Computed values

monoclinic In2GeSiO7 (Cm, monoclinic) was studied in GGA-PBEsol (remark: without LO-TO splitting), where its highest zone-center phonon frequency equals 1060 cm-1.
A sheet of SnGeSb4S8 was studied in LDA, where its mean electron effective mass equals 0.15 m_e.
PbBi2ZrO6 (R32) (at 6 GPa) was studied in HSE, where its calculated band gap equals 1.56 eV.
Experiment gives Ge2Sb2Te5 (layered tetradymite-like, P-3m1) a formation enthalpy of -96.16 kJ/mol (298 K, silver-saturated, extrapolated from 455-505 K, EMF of galvanic cells). Within PET-OMat-S (machine-learned potential), monoclinic GST225 (Cm, monoclinic) is found to have a formation energy of -0.08 eV/atom.
Within GGA-PBE, SnSi4Ge11 (Pm) (-1% biaxial strain in the (010) plane) is found to have an energy relative to the unstrained cell of 2.182 meV/atom and a mean in-plane stress, positive in tension of -1.464 GPa.
Within WC, monoclinic ordered Hf0.5Zr0.5O2 (P21/c, monoclinic) (remark: doubtful: it includes the strain energy of another functional's geometry) is found to have a formation energy of -3.60 eV/atom.
PdPt3SiGe3 (Pm) (-0.5% biaxial strain in the (001) plane) was studied in PET-OMAD-S (machine-learned potential), where its energy relative to the unstrained cell equals 0.541 meV/atom and its mean in-plane stress, positive in tension equals -1.123 GPa.
Within GGA-PBEsol, an atomically thin sheet of stannic selenide (remark: without LO-TO splitting) is found to have a highest zone-center phonon frequency of 260 cm-1.
elemental bismuth-IV (Cmce, orthorhombic) (+0.5% biaxial strain parallel to (001)) was studied in optB88-vdW, where its density of states within about 0.2 eV of the Fermi level equals 0.531 states/eV per atom.
Within GGA-PBEsol, hexagonal beryllium (P63/mmc, hexagonal) (external pressure of 12 GPa) is found to have a lowest optical phonon at the zone centre (negative if imaginary) of 505.3 cm⁻¹.
orthorhombic SiAsCl (Ima2, orthorhombic) (external pressure of 1 GPa) was studied in PBE+D2, where its calculated smallest direct gap equals 0.963 eV.
When unstrained Fe3Sn (P63/mmc) is measured, the ordered moment is 2.27 μB (single crystal, for Fe, 2 K, SQUID saturation magnetisation per Fe). hexagonal Fe3Sn ((0001)-plane biaxial strain: +1%, cell clamped out of plane) was studied in GGA-PBE, where its density of states within about 0.2 eV of the Fermi level equals 0.616 states/eV per atom, its spin polarisation near the Fermi level equals -4.61 %, its largest spin moment on one atom equals 2.384 μB, its energy relative to the unstrained cell equals 1.804 meV/atom and its mean in-plane stress, positive in tension equals 2.264 GPa.